DFT results

We ran r²SCAN+U on FeInCr₂O₈ (No. 12) and found that its atomic volume is 12.7 Å3/atom.

When MgMnRh4Ga2 (P4/mmm) is calculated with r2SCAN, the atomic volume is 13.8 Å3/atom.

When NH₄CuWSe₄ (No. 1) is calculated with r²SCAN+rVV10, the atomic volume is 17.3 Å3/atom.

We ran r²SCAN+rVV10 on YAt₂Br (No. 12) and found that its atomic volume is 42.7 Å3/atom.

When Sr2RhPt3Si4 (P-4m2) is calculated with r2SCAN, the atomic volume is 18.0 Å3/atom.

We ran r²SCAN+U+rVV10 on TlFeBr₃ (No. 62) and found that its atomic volume is 27.5 Å3/atom.

We ran r2SCAN on Ag2P7 (C2/m) and found that its atomic volume is 20.4 Å3/atom.

We ran r²SCAN+rVV10 on ordered WTe₀.₅S₁.₅ (No. 187) and found that its atomic volume is 19.8 Å3/atom.

We ran r²SCAN+rVV10 on Ca₃InP (No. 12) and found that its atomic volume is 30.3 Å3/atom.

We ran r²SCAN+U on V₉O₂₂ (No. 11) and found that its atomic volume is 12.3 Å3/atom.

We ran r²SCAN+rVV10 on FrHgI₃ (No. 12) and found that its atomic volume is 45.8 Å3/atom.

We ran r2SCAN on LaCuGa (No. 62) and found that its atomic volume is 20.9 Å3/atom.

When Bi₅Nb₂O₁₂ (No. 12) is calculated with r2SCAN, the atomic volume is 14.9 Å3/atom.

We ran r2SCAN on Cu₃Ti₄O₁₂ (No. 204) and found that its atomic volume is 10.3 Å3/atom.

When Sr3CaF8 (I4/mmm) is calculated with r2SCAN, the atomic volume is 15.5 Å3/atom.

When Ag₃CrTi₃S₈ (No. 166) is calculated with r2SCAN, the atomic volume is 18.6 Å3/atom.

We ran r²SCAN+rVV10 on K2TeCl4 (I4/mmm) and found that its atomic volume is 29.8 Å3/atom.

When InSn(BF₄)F₂ (No. 5) is calculated with r²SCAN+rVV10, the atomic volume is 19.3 Å3/atom.

We ran r2SCAN on HfCrB4 (Cmmm) and found that its atomic volume is 8.9 Å3/atom.

When LaPdSi₂ (No. 63) is calculated with r2SCAN, the atomic volume is 19.7 Å3/atom.

When ordered Ta₀.₅Nb₀.₅O₂ (No. 65) is calculated with r2SCAN, the atomic volume is 11.8 Å3/atom.

We ran r2SCAN on Nb₅Cu (No. 123) and found that its atomic volume is 17.0 Å3/atom.

When CaAgZn (Imm2) is calculated with r2SCAN, the atomic volume is 21.9 Å3/atom.

We ran r²SCAN+rVV10 on PaBr₃Cl (No. 63) and found that its atomic volume is 34.1 Å3/atom.

When MoZn₇ (No. 225) is calculated with r2SCAN, the atomic volume is 14.3 Å3/atom.

When Ti₅NbBi₂ (No. 115) is calculated with r2SCAN, the atomic volume is 18.8 Å3/atom.

We ran r2SCAN on MoNi₉Sn₂ (No. 123) and found that its atomic volume is 12.2 Å3/atom.

When MgWO4 (Pbcn) is calculated with r2SCAN, the atomic volume is 11.2 Å3/atom. In experiments on MgWO4 (P2/c), the volume is 11.00 Å³/atom (diffraction).

We ran r2SCAN on CsMgZn3As2P (Pmm2) and found that its atomic volume is 23.4 Å3/atom.

We ran r2SCAN on Li₂Mo₄O₁₃ (No. 2) and found that its atomic volume is 13.2 Å3/atom. As measured, Li2Mo4O13 (P21) has a volume of 13.11 Å³/atom (153 K, diffraction).

When Ba3Au3P2 (Cmcm) is calculated with r²SCAN+rVV10, the atomic volume is 28.4 Å3/atom.

We ran r2SCAN on Gd₃Mg₃CuAl₂ (No. 189) and found that its atomic volume is 23.4 Å3/atom.